Al$_2$Ni$_3$In in R$\bar{3}$m, No. 166 | r2SCAN | formation energy: -0.10 eV per atom
tellurium dioxide in Fdd2, No. 43 | PET-OMAD-S+D3(BJ) (machine-learned potential) (remark: doubtful: it relaxed to a cell whose proportions differ from the given one's by over 8%) | volume: 14.6 Å³ per atom; vs measured: TeO2 (P41212): volume = 14.70 Å³/atom (diffraction)
Ga$_3$AlP$_2$As$_2$ in Pmm2, No. 25 | PBEsol | lowest optical phonon at the zone centre (negative if imaginary): 68.03 cm⁻¹
Rh$_4$Zn$_3$Al in I4/mmm, No. 139 | HSE06 | elastic constant C33: 291.0 GPa | elastic constant C44: 109.2 GPa | Poisson's ratio (Hill average): 0.291 | longitudinal speed of sound in a polycrystal: 5.684 km/s | transverse speed of sound in a polycrystal: 3.084 km/s | elastic Debye temperature: 432.5 K
chalcopyrite CuInSe2 in I-42d, +2.4% biaxial strain in the (110) plane | PBEsol | volume: 24.7 Å³ per atom; vs measured: unstrained CuInSe2 (I-42d): volume = 24.29 Å³/atom (diffraction)
ordered InBr$_{0.75}$Cl$_{0.25}$ in Cm, No. 8 | SevenNet-l3i5 (machine-learned potential) | bulk modulus: 7 GPa
LaInSiGe in P3m1, No. 156 | MACE-MPA-0 (machine-learned potential) | bulk modulus: 62 GPa
PbBrI in C2/m | r²SCAN+rVV10 | lattice constant a: 15.29 Å | lattice constant b: 4.491 Å | lattice constant c: 7.719 Å | density: 5.878 g/cm³ | mean distance to the nearest neighbour: 3.106 Å | β of the conventional cell: 118.0 °
Mg$_2$HgN$_2$ in C2/m, No. 12 | HSE06 (remark: doubtful) | hole mass (harmonic mean over directions): 1.058 m_e
LuCuSi in P6$_3$mc, No. 186, +2% biaxial strain in the (0001) plane | PBEsol | volume: 17.0 Å³ per atom; vs measured: unstrained LuCuSi (P63/mmc): volume = 17.33 Å³/atom (diffraction)
hexagonal zirconium monoxide, +5.4% shear strain between [0001] and [1-100] | BEEF-vdW | density of states within about 0.2 eV of the Fermi level: 0.047 states/eV per atom | energy relative to the unstrained cell: 14.79 meV/atom | shear stress: 6.634 GPa
ordered InP$_{0.2}$As$_{0.8}$ in I$\bar{4}$, No. 82 | PBEsol | formation energy: -0.20 eV per atom
Ga2Al2S2TeSe3 in P1 | r2SCAN | volume: 25.5 Å³ per atom
ZrNb$_2$N$_3$ in P4/nmm, No. 129 | rev-vdW-DF2 | density of states within about 0.4 eV of the Fermi level: 0.417 states/eV per atom
Ti2AuC in R3m | rev-vdW-DF2 | density of states within about 0.2 eV of the Fermi level: 0.994 states/eV per atom | mean Fermi velocity: 1.716 10⁵ m/s
Ir$_4$Bi$_4$SeS$_3$ in R3, No. 146 | PET-MAD-S 1.6 (machine-learned potential) | volume: 20.2 Å³ per atom